First-principles data

CdZnSeTe (R3m) / DFT (LDA) (remark: without LO-TO splitting) / highest optical phonon frequency at Γ: 191 cm⁻¹
ScYN$_2$ (C2/m, #12) / PET-OMat-S (machine-learned potential) (remark: without LO-TO splitting) / highest optical phonon frequency at Γ: 594 cm⁻¹
Ag$_3$Ni$_3$Sn$_2$ (P$\bar{4}$m2, #115) / MACE-MPA-0 (machine-learned potential) (remark: without LO-TO splitting) / highest optical phonon frequency at Γ: 179 cm⁻¹
OsSe$_2$ (Pnnm, #58) / PET-MAD-S 1.6 (machine-learned potential) (remark: without LO-TO splitting) / highest optical phonon frequency at Γ: 318 cm⁻¹
Al$_3$P$_2$As (P3m1, #156), biaxially strained by -1.2% in the (0001) plane / DFT-PBEsol (remark: without LO-TO splitting) / highest optical phonon frequency at Γ: 439 cm⁻¹
B8 AlP, biaxially strained by +0.5% in the (0001) plane / GFN1-xTB (tight binding) (remark: without LO-TO splitting) / highest optical phonon frequency at Γ: 273 cm⁻¹
anatase TiO2 (I41/amd) / DFT-PBEsol (remark: without LO-TO splitting) / highest optical phonon frequency at Γ: 622 cm⁻¹; vs measured: highest zone-centre phonon 639 cm⁻¹ (anatase, powder, Raman)
ordered Sc$_{0.25}$Ga$_{0.25}$Al$_{0.5}$N (Cm, #8), biaxially strained by +0.8% in the (010) plane / DFT-PBE (remark: without LO-TO splitting) / highest optical phonon frequency at Γ: 688 cm⁻¹
TiWAl$_2$ (P4/mmm, #123) / DFT-PBE (remark: without LO-TO splitting) / highest optical phonon frequency at Γ: 306 cm⁻¹
GaAl$_2$BSb$_4$ (P3m1, #156) / PET-MAD-S 1.6 (machine-learned potential) (remark: without LO-TO splitting) / highest optical phonon frequency at Γ: 534 cm⁻¹
wurtzite InN, biaxially strained by +0.5% in the (0001) plane / PBE+D3 (remark: without LO-TO splitting) / highest optical phonon frequency at Γ: 546 cm⁻¹; vs measured: InN (F-43m): highest zone-centre phonon 457 cm⁻¹ (film, Raman scattering)
CaMnBiBr (Pmm2, #25) / MACE-MPA-0 (machine-learned potential) (remark: not the ground state; doubtful: it relaxed to a cell whose proportions differ from the given one's by over 8%; without LO-TO splitting) / highest optical phonon frequency at Γ: 224 cm⁻¹